rhombohedral Ge3As2Te6 (space group R-3m, rhombohedral)
functional: G₀W₀@r²SCAN
calculated band gap by G0W0: 0.28 eV

trigonal LaZrSbO6 (space group P312, trigonal)
functional: G₀W₀@r²SCAN
calculated band gap by G0W0: 5.74 eV

MoSeS (space group P-3m1)
functional: G₀W₀@r²SCAN
calculated band gap by G0W0: 1.24 eV
experiment: MoSeS (P3m1): optical gap = 1.68 eV (film, 1 layer, photoluminescence)

monoclinic LiScSi2O6 (space group C2/c, monoclinic)
functional: G₀W₀@r²SCAN
calculated band gap by G0W0: 8.92 eV

Pb2IBrF2 (space group P4/nmm)
functional: G₀W₀@r²SCAN
calculated band gap by G0W0: 3.60 eV

Sr6YGa(BO3)6 (space group R-3)
functional: G₀W₀@r²SCAN
calculated band gap by G0W0: 7.65 eV

orthorhombic K2AuBi (space group Cmcm, orthorhombic)
functional: G₀W₀@r²SCAN
calculated band gap by G0W0: 1.79 eV

monoclinic Ca2Si5N8 (space group Cc, monoclinic)
functional: G₀W₀@r²SCAN
calculated band gap by G0W0: 5.42 eV
experiment: optical gap = 4.44 eV (monoclinic)

cubic Rb3SbSe3 (space group P2_13, cubic)
functional: G₀W₀@r²SCAN
calculated band gap by G0W0: 4.07 eV

rhombohedral Al4C3 (space group R-3m)
functional: G₀W₀@r²SCAN
calculated band gap by G0W0: 2.41 eV
experiment: band gap = 2.3 eV (single crystal, optical absorption)

orthorhombic Dy3NSe3 (space group Pnma, orthorhombic)
functional: G₀W₀@r²SCAN
remark: 4f levels left out
calculated band gap by G0W0: 2.37 eV

rhombohedral Cd2P2Se6 (cadmium phosphorus triselenide) (space group R-3, rhombohedral)
functional: G₀W₀@r²SCAN
calculated band gap by G0W0: 2.39 eV
experiment: band gap = 2.28 eV (rhombohedral)

rhombohedral NaSmSe2 (space group R-3m, rhombohedral)
functional: G₀W₀@r²SCAN
remark: 4f levels left out
calculated band gap by G0W0: 3.28 eV

LiGe3SbTe5 (space group R3m)
functional: G₀W₀@r²SCAN
calculated band gap by G0W0: 1.04 eV

wurtzite-kesterite Ag2ZnSiS4
functional: G₀W₀@r²SCAN
calculated band gap by G0W0: 3.13 eV
experiment: optical gap = 3.28 eV (at an unstated temperature, by diffuse reflectance spectroscopy)

chalcopyrite BeGeP2
functional: G₀W₀@r²SCAN
calculated band gap by G0W0: 1.80 eV

monoclinic Na3BiO4 (space group P2/c, monoclinic), atoms: as cut, against: water
functional: G₀W₀@r²SCAN
calculated band gap by G0W0: 3.31 eV
experiment: band gap = 2.61 eV (monoclinic, powder)

orthorhombic Na3SnF7 (space group Imma, orthorhombic)
functional: G₀W₀@r²SCAN
calculated band gap by G0W0: 10.36 eV

orthorhombic LuAP
functional: G₀W₀@r²SCAN
calculated band gap by G0W0: 8.81 eV

tetragonal ordered Mg0.25Zn0.75Se (space group I-42m, tetragonal)
functional: G₀W₀@r²SCAN
calculated band gap by G0W0: 3.20 eV

orthorhombic Mg2ZnO3 (space group Cmc2_1, orthorhombic)
functional: G₀W₀@r²SCAN
calculated band gap by G0W0: 5.35 eV

tetragonal Ba2CaTi3O9 (space group P4/mmm, tetragonal)
functional: G₀W₀@r²SCAN
calculated band gap by G0W0: 3.50 eV

YIn(BO3)2 (space group R-3)
functional: G₀W₀@r²SCAN
calculated band gap by G0W0: 6.83 eV

tetragonal ordered Ga0.5Al0.5Sb (space group I-42d, tetragonal)
functional: G₀W₀@r²SCAN
calculated band gap by G0W0: 1.56 eV